Mn incorporated on the Fe sublattice in Al1 Fe1 O3 [#155] (1 in 8) was studied in BLYP, where its net spin moment of the cell equals 1 μB and its largest spin moment on one atom equals 3.723 μB.
Within revTPSS, Pd [Fm-3m] (remark: doubtful) is found to have a density of states within about 0.4 eV of the Fermi level of 1.595 states/eV per atom.
indium monotelluride [#194] was studied in HSE06@PBE, where its calculated smallest direct gap equals 0.836 eV. When InTe (P63/mmc) is measured, the band gap is 1.8 eV (film, 2 layers, scanning tunnelling spectroscopy).
Within DFT (PBEsol), a sheet of Si3H is found to have an electron affinity of 3.8 eV.
Within HSE06@PBE, Al3 Ga1 In8 P12 [#1] is found to have a calculated band gap of 1.9 eV.
Within MACE-MPA-0 (machine-learned potential), the (111) surface of Co [Fm-3m] (18.3 Å film) is found to have a surface energy of 2.3 J/m2. In the lab, Co (Fm-3m) shows a mean surface energy of 2.282 J/m² (high temperature, near melting point).
Within DFT (PBEsol), zirconium titanate [#26] is found to have a calculated widest gap near the Fermi level of 2.799 eV and a calculated gap between filled and empty levels of 2.799 eV. In the lab, ZrTiO4 (alloy, Pbcn) shows a band gap of 3.65 eV (diffuse reflectance at room temperature).
Within PBE+rVV10L, B substituting for Al (site 2 of 2) in dhcp Al [P63/mmc] (1 in 36) (remark: doubtful: it includes the strain energy of another functional's geometry) is found to have a substitution energy of 2.0 eV.